Simulation summary

Formula  Symmetry  Case  Functional  Remark  Result  experimental value
LiAg2Al  P4/mmm, No. 123  biaxially strained by +1.5% in the (001) plane  r²SCAN  -  density of states within about 0.2 eV of the Fermi level 0.238 states/eV per atom; mean Fermi velocity 12.76 10⁵ m/s; mean in-plane stress, positive in tension 2.080 GPa  -
GeSi3C  R3m, No. 160  biaxially strained by +2.4% in the (0001) plane  PBE  -  density of states within about 0.2 eV of the Fermi level 0.068 states/eV per atom; energy relative to the unstrained cell 10.97 meV/atom; mean in-plane stress, positive in tension 4.377 GPa  -
RhCo2  C2/m, No. 12  uniaxially strained by -3% along [010]  PBEsol  -  net magnetic moment 1.21 μB per atom  -
anti-CdCl2-type Cs2O  -  -3.6% biaxial (0001) strain at constant perpendicular cell length  PBEsol  -  hole mass (harmonic mean over directions) 1.872 m_e; mean in-plane stress, positive in tension -1.345 GPa  -
GeVCSn  P-4m2, No. 115  -  PET-OMat-S (machine-learned potential)  -  shear modulus (Hill average) 17.57 GPa; Young's modulus (Hill average) 48.93 GPa; elastic constant C11 102.9 GPa; elastic constant C12 43.20 GPa; elastic constant C13 81.67 GPa; elastic constant C33 115.0 GPa  -
ordered InSe0.5S0.5  -  ultrathin sheet  PBE+D3(BJ)  -  hole mass (harmonic mean over directions) 3.084 m_e; mean in-plane Young's modulus of the sheet 52.52 N/m  -
SnGe  F222  -1.2% biaxial strain in the (100) plane  PBEsol  -  lattice constant a 3.069 Å; lattice constant b 7.526 Å; lattice constant c 23.24 Å; density 7.102 g/cm³; mean distance to the nearest neighbour 2.750 Å; shortest distance from Sn to its first shell of neighbours 2.805 Å  -
PtOTe  P3m1, No. 156  -  rVV10  -  bulk modulus 98 GPa  -
AlB7N8  Imm2, No. 44  -  PBE+D3(BJ)  -  lattice constant a 2.577 Å; lattice constant b 25.95 Å; lattice constant c 4.531 Å; density 2.353 g/cm³; mean distance to the nearest neighbour 1.477 Å; shortest distance from B to its first shell of neighbours 1.331 Å  -
LaAlO3  R3m, No. 160  -  r²SCAN  -  volume 13.5 Å³ per atom  LaAlO3 (Pm-3m): volume = 11.11 Å³/atom (diffraction)
Heusler VMn2Al  Fm-3m, No. 225  -  PBE  doubtful  net magnetic moment 0.50 μB per atom  saturation moment per atom = 0.5 μB (L2_1 Heusler)
La2FeAlO6  I4/m, No. 87  biaxially strained by +3% in the (110) plane  PBE  doubtful: the cells may be in different spin or electronic states, so their differences needn't come from the stated change  volume 12.0 Å³ per atom  -
LaScSi  I4/mmm  -  PBE  -  formation energy -0.62 eV per atom  -
NbSnSe2Te2  P-6m2, No. 187  at 3 gigapascals  LDA  -  density of states within about 0.2 eV of the Fermi level 0.498 states/eV per atom  -
ordered WS1.5Te0.5  P3m1, No. 156  -  PBE  doubtful: it includes the strain energy of another functional's geometry  formation energy -0.56 eV per atom  -
ordered Sn0.25Si0.75O2  Immm, No. 71  -  PBE  -  transverse speed of sound in a polycrystal 5.328 km/s; elastic Debye temperature 841.2 K  -
K2NiF4-type K2MnF4  -  -  PBEsol  -  lattice constant a 4.155 Å; lattice constant c 13.13 Å; density 3.063 g/cm³; mean distance to the nearest neighbour 2.221 Å  a = 4.171, c = 13.259 Å (tetragonal), density = 3 g/cm³ (K2NiF4 type, pycnometry)
zinc-blende SiC  -  biaxially strained by +0.75% in the (110) plane  PBE  -  energy relative to the unstrained cell 1.888 meV/atom; mean in-plane stress, positive in tension 3.994 GPa  -
ScGe2TaO6  Fm-3m, No. 225  -  LDA  doubtful  hole mass (harmonic mean over directions) 1.553 m_e  -
Hg2AsF  P-6m2, No. 187  biaxially strained by +1.5% in the (0001) plane  PBE  -  density of states within about 0.2 eV of the Fermi level 0.294 states/eV per atom; mean Fermi velocity 5.702 10⁵ m/s; mean in-plane stress, positive in tension 1.324 GPa  -
Mn2PCl  P3m1, No. 156  AFM, alternating (11-20) planes  PBEsol  -  computed band gap 0.00 eV  -
In4Al4P4Sb3As  R3m  -  PBE  -  computed smallest direct gap 0.213 eV  -
Na4SeSO8  F222  -3.6% uniaxial strain along [100], other dimensions held  PET-OMat-S (machine-learned potential)  -  energy relative to the unstrained cell 4.347 meV/atom; uniaxial stress, positive in tension -2.981 GPa  -
Pb2AlNbO6  P4/mmm, No. 123  biaxially strained by +1% in the (100) plane  PET-OMAD-S (machine-learned potential)  -  volume 12.3 Å³ per atom  -
Co3Fe  Pm-3m  -  PBE  -  density of states within about 0.2 eV of the Fermi level 1.054 states/eV per atom; spin polarisation near the Fermi level -54.43 %; largest spin moment on one atom 2.541 μB  -
LaMn2Li3  P6/mmm, No. 191  -  MACE-MPA-0 (machine-learned potential)  not the ground state  elastic constant C44 23.59 GPa; Poisson's ratio (Hill average) 0.295; longitudinal speed of sound in a polycrystal 3.799 km/s; transverse speed of sound in a polycrystal 2.049 km/s; elastic Debye temperature 255.6 K  -
Sn  Fm-3m, No. 225  -  GFN1-xTB (tight binding)  -  volume 20.2 Å³ per atom  Sn (I41/amd): volume = 27.05 Å³/atom (diffraction)
tetragonal LaOCl  P4/nmm, No. 129  -  PET-OMAD-S (machine-learned potential)  -  volume 19.7 Å³ per atom  volume = 19.46 Å³/atom (diffraction)
GdBi2O4Br  P4/mmm  -  LDA  -  largest spin moment on one atom 6.963 μB  -
ScBN2  P3m1, No. 156  at the lattice parameters of InBN2  PBEsol  -  computed smallest direct gap 1.688 eV  -
BN  -  ultrathin sheet, under an in-plane biaxial strain of +2.25%  Tersoff (force field)  -  energy relative to the unstrained cell 29.14 meV/atom; mean in-plane stress, positive in tension 7.279 N/m  -
NbFeSb  F-43m, No. 216  -  r²SCAN  -  volume 17.4 Å³ per atom  -